DFT results

Compound, Symmetry, System, Method, Remark, Result, experiment
GeW₄Se₁₀, P3̄m1, on the lattice of HfW4Se10, HSE06 hybrid DFT, -, DOS near E_F (about ±0.4 eV) 0.292 states/eV per atom, -
AgCd2GaS4, Pmn21, -, r2SCAN meta-GGA, -, directionally averaged hole effective mass (harmonic mean) 0.520 m_0, -
C₄Br₄S₃, P1̄, -, rVV10, doubtful, directionally averaged hole effective mass (harmonic mean) 2.631 m_0, -
ZnNiO₂, Pmmm, -, DFT (PBEsol), -, maximum site-projected spin moment 1.331 μB, -
Sc₄Rh₈Zn₂CdGa, I4/mmm, -, r2SCAN meta-GGA, -, unit cell dimension a 6.254 Å; c lattice constant 12.46 Å; crystal density 8.965 g/cc; mean NN distance 2.677 Å, -
Pd₈Ge, I4/mmm, -, PET-MAD-S 1.6 (machine-learned potential), -, lowest ω_opt(Γ) (< 0 if imaginary) 82.70 cm⁻¹, -
cubic palladium disulfide, -, at 4 GPa, r2SCAN meta-GGA, -, mean atomic volume 17 Å³ per atom, PdS2 (Pbca) at ambient pressure: volume 18.99 Å³/atom (diffraction)
titanium triselenide, Cmcm, +2.4% biaxial strain in the (010) plane, HSE06+D3(BJ), -, computed E_g 0.5 eV, -
In₃GaAs₄, I4/mmm, +1.6% biaxial strain in the (001) plane, PET-OMat-S (machine-learned potential), -, mean atomic volume 23 Å³ per atom, -
Cr₃AlN₂, P6₃/mmc, -, r2SCAN+rVV10, -, mean atomic volume 11 Å³ per atom, -
Ba₄Sn, I4/m, -, DFT (PBEsol), -, DOS near E_F (about ±0.2 eV) 0.969 states/eV per atom; G_Hill 7.96 GPa; Young's modulus E in the Hill approximation 19.46 GPa; c11 14.98 GPa; c12 5.86 GPa; c13 10.13 GPa, -
Zr₂VS₄Se₂, P3m1, at 6 GPa, r2SCAN+D3(BJ), -, magnetic moment 0.1 μB/atom, -
Ag₄SiGeSe₂Te₄, Cm, -, r2SCAN meta-GGA, -, enthalpy of formation -0.1 eV per atom, -
cadmium niobate, C2/m, -, rMS-RPBEl, doubtful: it includes the strain energy of another functional's geometry, enthalpy of formation -2.0 eV per atom, -
MnFe3C4, Pmm2, -, PET-OMat-S (machine-learned potential), -, enthalpy of formation 0.6 eV per atom, -
Cd₄SeS₃, Cmmm, -, HSE06 hybrid DFT, -, computed E_g 0.8 eV, -
Fe₂Rh₃Ge, P3̄m1, on the lattice of Fe2Co3Ge, r2SCAN-L, -, magnetic moment 1.2 μB/atom, -
SnHg₂Cd₃Se₆, C2, -, HSE06 hybrid DFT, -, computed E_g 0.0 eV, -
LaPt₂Zn₂, P4/mmm, -, MACE-MPA-0 (machine-learned potential), -, lowest ω_opt(Γ) (< 0 if imaginary) 66.68 cm⁻¹, -
Sr3As2, P-3m1, -, PET-OMat-S (machine-learned potential), doubtful: it relaxed to a cell whose proportions differ from the given one's by over 8%, c44 26.20 GPa; Poisson's ratio ν_H in the Hill approximation 0.295; v_L (polycrystal) 3.341 km/s; polycrystalline transverse sound velocity 1.803 km/s; Debye temperature (elastic) 184.4 K, -
BiTlF₆, R3̄, -, HSE06 hybrid DFT, -, electron band mass 0.66 m_0, -
Mn₃Al, P4/mmm, -, DFT (PBEsol), -, computed E_g 0.0 eV, -
VRh₈, I4/mmm, -, HISS, -, mean atomic volume 13 Å³ per atom, -
CoCrRhSe₄, Cm, spins parallel, HSE06 hybrid DFT, -, maximum site-projected spin moment 3.167 μB, -